Formula, Symmetry, System, Theory, Result, measured
NbGe2, P6222, -, isotropic Eliashberg theory in PBEsol, superconducting temperature by isotropic Eliashberg theory 3.6 K, "superconducting temperature = 2 K (roughly, by heat capacity, on a single crystal)"
titanium nitride Ti₄N₅, No. 87, -, anisotropic Eliashberg theory in r2SCAN, superconducting temperature by anisotropic Eliashberg theory in r2SCAN 15.5 K, -
Pt₈Ga intermetallic, No. 139, -, r2SCAN meta-GGA, bulk modulus 260 GPa, -
In₂AgSbTe₂, No. 119, -, r2SCAN meta-GGA, volume 34.5 Å³/atom, -
La2Pt3P, R-3m, -, r2SCAN meta-GGA, density 12.75 g/cm³; energy above competing phases 310 meV/atom; cohesive energy 5.76 eV/atom; states at Fermi level 0.52 per eV per atom, -
yttrium bismuth sulfide YBi₃S₆, No. 148, -, r2SCAN+rVV10, density 5.50 g/cm³; cohesive energy 3.89 eV/atom, -
Ag₂BaSiS₄, No. 121, -, r2SCAN meta-GGA, electronic permittivity 5.75, -
SiNCl, No. 29, -, HSE06 hybrid DFT, theoretical least direct gap 7.08 eV, -
iron cobalt boride FeCoB, No. 69, (100)-oriented surface, r2SCAN meta-GGA, work function 5.04 eV, -
monoclinic copper germanium sulphide (010), No. 9, -, r2SCAN+rVV10, surface energy 0.64 J/m2, -
iron platinum nitride Fe₇PtN₂, No. 123, -, r2SCAN meta-GGA, density 9.15 g/cm³; energy above competing phases 18 meV/atom; cohesive energy 4.93 eV/atom; states at Fermi level 0.44 per eV per atom, -
lanthanum copper silicide La₂CuSi, No. 38, -, r2SCAN meta-GGA, density 5.95 g/cm³; energy above competing phases 38 meV/atom; cohesive energy 4.61 eV/atom; states at Fermi level 0.67 per eV per atom, -